Simulation summary

[PBEsol] In₅P₄Sb (space group Imm2), biaxially strained by -1.2% in the (100) plane: cell volume per atom = 26.6 Å³/atom
[HISS] Sn (space group C2/m): calculated E_gap = 0.00 eV [experiment: Sn (α (gray tin), Fd-3m): band gap 0.0 eV (zero-gap)]
[LDA] wurtzite BAs (space group P6₃mc): calculated E_gap = 1.05 eV [experiment: BAs (cubic (zinc blende), F-43m): band gap 1.82 eV (single crystal, 300 K, UV-visible absorption)]
[SOGGA] TaNbSi₃As (space group Cm): formation energy per atom = -0.27 eV/atom
[PET-MAD-S 1.6 (machine-learned potential)] Ca₃SnF₂ (space group Cmcm), (001) in-plane biaxial strain of +1.6%, no out-of-plane cell relaxation: strain energy per atom = 3.482 meV atom⁻¹, ⟨σ_∥⟩ (tension positive) = 1.447 GPa
[LDA] CdSiN₂ (space group I-42d), at 15 GPa: lowest zone-center optical phonon frequency (negative if imaginary) = 130.2 cm⁻¹, ε_∞ (isotropic average) = 5.550, long-wavelength index of refraction (isotropic average) = 2.356, Δn (n_e − n_o) = -0.069
[PET-OMat-S (machine-learned potential)] NiCuAl (space group Cmcm): arithmetic mean of the Voigt and Reuss shear moduli = 42.02 GPa, VRH Young's modulus = 115.3 GPa, Poisson's ratio (Hill) = 0.372, aggregate compressional wave velocity V_P = 5.471 km/s, shear sound speed (polycrystalline) = 2.468 km/s, θ_D^el = 362.2 K
[PBEsol] CsCdP (space group P4/nmm): harmonic mean of the directional hole effective masses = 0.475 m0, arithmetic mean of the Voigt and Reuss shear moduli = 16.28 GPa, VRH Young's modulus = 39.27 GPa, elastic modulus C11 = 62.96 GPa, elastic modulus C12 = 11.31 GPa
[EAM (force field)] TiAu₅ (space group Cmmm), at 15 GPa: lowest zone-center optical phonon frequency (negative if imaginary) = 83.85 cm⁻¹
[HSE06] half-Heusler HfPdSn (space group F-43m), -1.2% biaxial strain in the (111) plane: calculated E_gap = 0.55 eV
[r²SCAN] BaMg₂S₃ (space group P-3m1): m_e* = 0.51 m0
[r²SCAN] LaAu₂ZnGa₂ (space group P-3m1): formation energy per atom = -0.57 eV/atom
[HSE06] Zr₂O (space group P-3m1): electronic DOS in a window of about ±0.2 eV centered on the Fermi energy = 0.240 states/eV per atom, avg. Fermi velocity v_F = 6.773 10⁵ m/s
[HSE06] Pt₄TiGa₃Ge₄ (space group P-43m): calculated E_gap = 0.00 eV
[LDA] BiGaO3 (space group R-3) (remark: doubtful: it relaxed to a cell whose proportions differ from the given one's by over 8%): cell volume per atom = 13.5 Å³/atom
[PET-OMat-S (machine-learned potential)] LaNdRh₄Pt₆ (space group Immm): shear sound speed (polycrystalline) = 2.384 km/s, θ_D^el = 300.9 K
[r²SCAN] MgCd₄S₅ (space group R3m), biaxially strained by -2.4% in the (11-20) plane: strain energy per atom = 7.801 meV atom⁻¹, ⟨σ_∥⟩ (tension positive) = -2.067 GPa
[evGW0@r2SCAN] AlN (space group Fm-3m): calculated E_gap = 6.86 eV [experiment: AlN (2H, P63mc): band gap 6.05 eV (direct)]
[PET-MAD-S 1.6 (machine-learned potential)] WAlSe₄ (space group C2/m): compression modulus = 60 GPa
[HSE06] K₂VMnF₆ (space group Fm-3m): formation energy per atom = -3.04 eV/atom
[r2SCAN+D4] monoclinic Ga2S3 (space group Cc), +2.4% biaxial strain in the (001) plane: ε_∞ (isotropic average) = 5.321, long-wavelength index of refraction (isotropic average) = 2.307 [experiment: unstrained Ga2S3 (γ, F-43m): electronic permittivity 5.8 (298 K, infrared reflectivity)]
[PBEsol] CdO (space group I4/m), under uniaxial strain of +1.2% in the [100] direction: lowest zone-center optical phonon frequency (negative if imaginary) = 36.35 cm⁻¹
[PBEsol+SOC] Y₂Fe₂Ga (space group Immm): calculated E_gap = 0.00 eV
[r²SCAN] FrGaO2 (space group I-42d): cell volume per atom = 18.5 Å³/atom
[r²SCAN] Ga3AlAs2Sb2 (space group Cmm2): lowest zone-center optical phonon frequency (negative if imaginary) = 65.99 cm⁻¹, isotropic average of the lattice thermal conductivity tensor at 300 K = 25.72 W/(m K), orientation-averaged phonon thermal conductivity at 300 K for isotopically pure material = 26.20 W/(m K)
[MACE-MPA-0 (machine-learned potential)] Ba₂SnGe (space group Amm2), biaxially strained by +0.75% in the (001) plane: strain energy per atom = 0.858 meV atom⁻¹, ⟨σ_∥⟩ (tension positive) = 0.496 GPa
[MS2] Li₂CdI₄ (space group C2/m) (remark: doubtful: it includes the strain energy of another functional's geometry): formation energy per atom = -1.07 eV/atom
[PET-MAD-S 1.6 (machine-learned potential)] AgAlSTe (space group I2₁2₁2₁) (remark: without LO-TO splitting): highest optical phonon frequency at Γ = 401 cm⁻¹
[LDA] InS (space group R-3m) (remark: without LO-TO splitting): highest optical phonon frequency at Γ = 301 cm⁻¹ [experiment: InS (Pnnm): highest zone-centre phonon 317.6 cm⁻¹ (single crystal, 300 K, Raman scattering)]
[PBEsol] SrS₂ (space group I4/mcm): cell volume per atom = 23.0 Å³/atom
[PBEsol] YAgTe₂ (space group P-3m1): elastic modulus C33 = 97.83 GPa, elastic modulus C44 = 23.33 GPa, Poisson's ratio (Hill) = 0.326, aggregate compressional wave velocity V_P = 3.586 km/s, shear sound speed (polycrystalline) = 1.822 km/s, θ_D^el = 202.0 K
[PBEsol] V₂Cu (space group P2₁/m): electronic DOS in a window of about ±0.2 eV centered on the Fermi energy = 1.041 states/eV per atom, arithmetic mean of the Voigt and Reuss shear moduli = 58.73 GPa, VRH Young's modulus = 159.5 GPa, Poisson's ratio (Hill) = 0.358, aggregate compressional wave velocity V_P = 5.991 km/s, shear sound speed (polycrystalline) = 2.816 km/s